Simulation summary

NaV$_{3}$NbO$_{9}$ in Pmn2$_{1}$, No. 31 / DFT-r2SCAN / total magnetic moment per atom 0.21 μB per atom
rock-salt SrTe in Fm-3m / DFT-PBEsol / harmonic mean of the directional hole effective masses 0.328 m_e
Ba$_{2}$SnTiO$_{6}$ in P4/mmm, No. 123, +1% uniaxial strain along [100] / DFT-PBE / computed E$_{g}$^dir 1.524 eV
zinc-blende InP / DFT-HSE06 / computed E$_{g}$^dir 1.033 eV; vs lab value: band gap 1.35 eV (sphalerite, at Γ)
SnSi$_{5}$C$_{6}$ in P3m1, No. 156, +3% uniaxial strain along [11-20], other dimensions held / GFN1-xTB (tight binding) / computed bandgap energy 1.82 eV
ZrMn$_{4}$Al$_{8}$ in I4/mmm, No. 139 / DFT-r2SCAN / electronic DOS in a window of about ±0.4 eV centered on the Fermi energy 0.533 states/eV per atom
Ca$_{4}$ZnO$_{5}$ in I4/mmm, No. 139, +1.5% uniaxial strain along [001] / PET-MAD-S 1.6+D3(BJ) (machine-learned potential) / cell volume per atom 13.0 Å^3/atom
TlSe-type InGaSe2 in I4/mcm, -3% biaxial strain in the (100) plane / mBJ / computed bandgap energy 0.16 eV
Mg$_{5}$ZnO$_{6}$ in Cmmm, No. 65 / DFT-PBEsol / cell volume per atom 9.4 Å^3/atom
Ti$_{12}$BCSi$_{4}$ in P$\bar{6}$2m, No. 189, -0.8% biaxial strain in the (0001) plane / DFT-PBE / computed bandgap energy 0.00 eV
VNbO5 in Pm, +1.6% biaxial strain in the (001) plane / PET-OMat-S+D3(BJ) (machine-learned potential) / cell volume per atom 12.9 Å^3/atom
ordered Mg$_{0.5}$Cd$_{0.5}$S in R3m, No. 160, -2% biaxial strain in the (0001) plane / PET-OMat-S (machine-learned potential) (remark: without LO-TO splitting) / highest-frequency Γ mode without LO–TO splitting 330 cm-1
rock-salt ScN, on the lattice of HfN / DFT-PBEsol / electronic DOS in a window of about ±0.2 eV centered on the Fermi energy 0.026 states/eV per atom / Voigt–Reuss–Hill shear modulus 157.3 GPa / aggregate Young's modulus Y (VRH) 370.6 GPa / C11 382.4 GPa / C12 96.77 GPa / C44 167.7 GPa
ZrSi2O6 in C222, on the lattice of GeSi2O6 / GLLB-SC / computed bandgap energy 8.18 eV
GeWO$_{5}$ in I4mm, No. 107 / DFT-PBEsol (remark: doubtful) / harmonic mean of the directional hole effective masses 1.414 m_e
Y$_{2}$O$_{3}$ in R$\bar{3}$c, No. 167, -0.8% biaxial strain in the (11-20) plane / DFT-PBE / E$_{strained}$ − E$_{unstrained}$ 1.409 meV per atom / mean in-plane normal stress in the tension-positive convention -1.750 GPa
hexagonal InN / AM05 (remark: doubtful) / Voigt–Reuss–Hill shear modulus 54.58 GPa / aggregate Young's modulus Y (VRH) 144.0 GPa / C11 212.9 GPa / C12 103.5 GPa / C13 85.14 GPa / C33 219.8 GPa; vs lab value: C12 104 GPa (wurtzite, 300 K); InN (P63mc): C11 225 GPa (film, grazing-incidence inelastic x-ray scattering), C13 108 GPa (film, grazing-incidence inelastic x-ray scattering), C33 265 GPa (film, grazing-incidence inelastic x-ray scattering)
Ti$_{6}$GaAlC$_{2}$ in P4/mmm, No. 123 / MACE-MPA-0 (machine-learned potential) / C44 84.14 GPa
Cs2TlPb3I9 in P-3m1 / PET-OMAD-S (machine-learned potential) / cell volume per atom 48.4 Å^3/atom
MgNiZn in Imma, No. 74, -1.5% uniaxial strain along [100] / DFT-PBE / electronic DOS in a window of about ±0.2 eV centered on the Fermi energy 0.432 states/eV per atom
HfZrN2 in P-6m2, -2.25% uniaxial strain along [1-100] / DFT-PBEsol / electronic DOS in a window of about ±0.2 eV centered on the Fermi energy 0.264 states/eV per atom / E$_{strained}$ − E$_{unstrained}$ 8.749 meV per atom / longitudinal stress in uniaxial tension (+) or compression (−) -10.75 GPa
ZnTiO3 in Pm-3m, at 8 GPa / MS2 (remark: doubtful) / electronic DOS in a window of about ±0.2 eV centered on the Fermi energy 0.056 states/eV per atom
Ba$_{4}$P$_{2}$FCl in C2/m, No. 12, +1% biaxial strain in the (010) plane / PBE+D4 / E$_{strained}$ − E$_{unstrained}$ 1.089 meV per atom / mean in-plane normal stress in the tension-positive convention 0.520 GPa
HfO$_{2}$ in P4$_{2}$/mnm, No. 136, on the lattice of VO2 / PET-OMat-S (machine-learned potential) (remark: doubtful: it relaxed to a cell whose proportions differ from the given one's by over 8%) / lowest zone-centre optic mode frequency (negative when imaginary) -239.7 cm-1